Calculated properties

DFT (PBE) run on hexagonal MnMoN2 (P-6m2) (remark: not the ground state) finished: average volume per atom = 9.6 Å³ per atom
DFT (PBE) run on B13C2 (R-3m), -0.75% biaxial strain in the (10-10) plane finished: average volume per atom = 7.4 Å³ per atom
SevenNet-0 (machine-learned potential) run on orthorhombic CSi (Imm2) finished: average volume per atom = 10.5 Å³ per atom [experimental value: CSi (R3m): volume 10.35 Å³/atom (diffraction)]
SevenNet-l3i5 (machine-learned potential) run on trigonal La2O6TiY (P3m1) finished: average volume per atom = 14.1 Å³ per atom
PBE+D3(BJ) run on orthorhombic AlAs6B5 (Amm2), pressure: 0.5 GPa finished: average volume per atom = 18.2 Å³ per atom
PBE+D3(BJ) run on wurtzite InSb (P6_3mc), (11-20) in-plane biaxial strain of -1% finished: average volume per atom = 34.6 Å³ per atom [experimental value: unstrained InSb (F-43m): volume 34.12 Å³/atom (diffraction)]
r2SCAN meta-GGA run on Cu2HgSiTe4 (Aem2) finished: average volume per atom = 28.1 Å³ per atom
MACE-MPA-0 (machine-learned potential) run on orthorhombic O5Ta2 (Cmmm), uniaxial strain ε = -1.5% along [001] finished: average volume per atom = 14.0 Å³ per atom [experimental value: unstrained O5Ta2 (Pmmm): volume 12.73 Å³/atom (diffraction)]